Calculated properties

When Cu3AgIr (space group Cm) (+3.6% biaxial strain in the (001) plane) is calculated with SOGGA11, the electronic density of states near the Fermi level (within about 0.2 eV) is 0.639 states/eV per atom, the ΔE vs. the undeformed cell is 30.05 meV atom⁻¹ and the mean in-plane stress (negative in compression) is 9.298 GPa.
We ran LDA (VWN) on In3Ni2 (space group P-3m1) (+0.8% uniaxial strain along [11-20]) and found that its electronic density of states near the Fermi level (within about 0.2 eV) is 0.341 states/eV per atom.
We ran HSE06 on MgAuP (space group P4/nmm) and found that its electronic density of states near the Fermi level (within about 0.2 eV) is 0.026 states/eV per atom.
When IrWO4 (space group Cmmm) is calculated with mBEEF, the electronic density of states near the Fermi level (within about 0.2 eV) is 0.235 states/eV per atom.
When Co3InN (space group Pm-3m) is calculated with PBEsol+SOC, the electronic density of states near the Fermi level (within about 0.2 eV) is 0.672 states/eV per atom, the maximum site-projected spin moment is 0.880 μB and the magnitude of the largest atomic orbital magnetic moment is 0.042 μB.
When GaPd2Mg (space group Cmcm) is calculated with HSE06, the electronic density of states near the Fermi level (within about 0.2 eV) is 0.316 states/eV per atom.
We ran r2SCAN on Sc2Co2MnCuGe4 (space group C222) and found that its electronic density of states near the Fermi level (within about 0.2 eV) is 0.473 states/eV per atom, its degree of spin polarisation around EF is -14.91 % and its maximum site-projected spin moment is 3.358 μB.
When SnPdAu2 (space group R3m) (on the lattice of Au2CuSn) is calculated with HSE03, the electronic density of states near the Fermi level (within about 0.2 eV) is 0.326 states/eV per atom and the average Fermi velocity is 9.886 10⁵ m/s.
We ran mBEEF on CMn2 (space group P-3m1) (on the lattice of CV2) and found that its electronic density of states near the Fermi level (within about 0.2 eV) is 0.643 states/eV per atom, its average Fermi velocity is 3.164 10⁵ m/s, its degree of spin polarisation around EF is -43.35 % and its maximum site-projected spin moment is 2.892 μB.
When Cd2Au5Ag (space group I4/mmm) is calculated with HISS, the electronic density of states near the Fermi level (within about 0.2 eV) is 0.220 states/eV per atom.
We ran rMS-RPBEl on Pb3SnC2Ge2 (space group Pmm2) (+1.6% biaxial strain in the (001) plane) and found that its electronic density of states near the Fermi level (within about 0.2 eV) is 0.280 states/eV per atom.
When AlBAsSb (space group Pmm2) is calculated with r2SCAN, the electronic density of states near the Fermi level (within about 0.2 eV) is 0.036 states/eV per atom.
When Cu2AuAsTe4 (space group I-42m) (on the lattice of AgCu2AsTe4) is calculated with HSE06, the electronic density of states near the Fermi level (within about 0.2 eV) is 0.072 states/eV per atom.
When Pt3Ti5 (space group Im-3m) (on the lattice of Ti5Rh3) is calculated with HSE12, the electronic density of states near the Fermi level (within about 0.2 eV) is 0.492 states/eV per atom.
We ran r2SCAN on Ni3Si (space group Pm-3m) (+2% uniaxial strain along [110]) and found that its electronic density of states near the Fermi level (within about 0.2 eV) is 0.549 states/eV per atom, its average Fermi velocity is 1.591 10⁵ m/s, its ΔE vs. the undeformed cell is 3.757 meV atom⁻¹ and its uniaxial stress σ (positive in tension) is 5.682 GPa.
We ran mBEEF on InHf2N (space group R3m) and found that its electronic density of states near the Fermi level (within about 0.2 eV) is 0.348 states/eV per atom and its average Fermi velocity is 5.116 10⁵ m/s.
When WNb2Ta3 (space group Cmmm) is calculated with r2SCAN+SOC, the electronic density of states near the Fermi level (within about 0.2 eV) is 1.163 states/eV per atom.
When Ni2CuGa (space group P4/mmm) is calculated with PBEsol, the electronic density of states near the Fermi level (within about 0.2 eV) is 0.319 states/eV per atom.
We ran OFR2 on fct PtFe and found that its electronic density of states near the Fermi level (within about 0.2 eV) is 0.613 states/eV per atom, its average Fermi velocity is 5.414 10⁵ m/s, its degree of spin polarisation around EF is -39.23 % and its maximum site-projected spin moment is 2.963 μB. In experiments on PtFe (P4/mmm), the ordered moment is 2.8 μB (for Fe, by neutron diffraction, on a bulk sample).
When Ta2Ti2GeSi (space group P4mm) (+1.5% shear strain between [110] and [001]) is calculated with HISS+SOC, the electronic density of states near the Fermi level (within about 0.2 eV) is 0.362 states/eV per atom, the ΔE vs. the undeformed cell is 0.916 meV atom⁻¹ and the shear stress σs is 1.292 GPa.
We ran LDA on Au4BP (space group P4/mmm) and found that its electronic density of states near the Fermi level (within about 0.2 eV) is 0.447 states/eV per atom.
We ran HISS on FeRuSrB2 (space group I-4m2) and found that its electronic density of states near the Fermi level (within about 0.2 eV) is 0.059 states/eV per atom, its degree of spin polarisation around EF is 25.67 % and its maximum site-projected spin moment is 2.186 μB.
We ran HSE06 on Ti3Ni2Zn3 (space group P-62m) (on the lattice of Ti3Ni2Au3) and found that its electronic density of states near the Fermi level (within about 0.2 eV) is 0.615 states/eV per atom.
When SnGdN (space group P4/nmm) (at 1 GPa) is calculated with HSE06, the electronic density of states near the Fermi level (within about 0.2 eV) is 0.369 states/eV per atom, the degree of spin polarisation around EF is 37.21 % and the maximum site-projected spin moment is 6.927 μB.
When Pd2Zr3Hf (space group P4mm) (at 8 GPa) is calculated with MS-B86bl, the electronic density of states near the Fermi level (within about 0.2 eV) is 0.618 states/eV per atom.
When IrPt2Cu (space group Pmmm) is calculated with HSE06, the electronic density of states near the Fermi level (within about 0.2 eV) is 0.720 states/eV per atom and the average Fermi velocity is 3.701 10⁵ m/s.
When TiCo2Pt (space group P4/mmm) (-0.75% biaxial strain in the (001) plane) is calculated with r2SCAN (remark: doubtful), the electronic density of states near the Fermi level (within about 0.2 eV) is 0.508 states/eV per atom, the average Fermi velocity is 3.168 10⁵ m/s, the degree of spin polarisation around EF is -89.21 %, the maximum site-projected spin moment is 1.409 μB, the ΔE vs. the undeformed cell is 1.598 meV atom⁻¹ and the mean in-plane stress (negative in compression) is -2.760 GPa.
When ZrNi2Zn3 (space group P6/mmm) is calculated with SOGGA, the electronic density of states near the Fermi level (within about 0.2 eV) is 0.692 states/eV per atom, the intraband plasma frequency ωp (isotropic average) is 4.396 eV, the bare in-plane plasma frequency ωp,ab is 3.756 eV, the ωp ∥ c is 5.454 eV, the orientation-averaged ρλ product is 10.84 10⁻¹⁶ Ω m² and the product of resistivity and electron mean free path in the ab plane is 13.17 10⁻¹⁶ Ω m².
We ran WC on CaLaIr (space group I4mm) (on the lattice of CaLaNi) (remark: doubtful) and found that its electronic density of states near the Fermi level (within about 0.2 eV) is 0.679 states/eV per atom and its average Fermi velocity is 2.257 10⁵ m/s.
When SrPt3P (space group P4mm) is calculated with PBEsol, the electronic density of states near the Fermi level (within about 0.2 eV) is 0.560 states/eV per atom, the Voigt–Reuss–Hill shear modulus is 56.51 GPa, the VRH Young's modulus is 150.7 GPa, the elastic constant C11 is 197.8 GPa, the elastic constant C12 is 100.2 GPa and the elastic constant C13 is 133.0 GPa.
We ran LDA on SrHfPt2 (space group P4/mmm) and found that its electronic density of states near the Fermi level (within about 0.2 eV) is 0.529 states/eV per atom and its average Fermi velocity is 5.248 10⁵ m/s.
We ran HISS on VTi3C2N2 (space group Cmmm) and found that its electronic density of states near the Fermi level (within about 0.2 eV) is 0.304 states/eV per atom.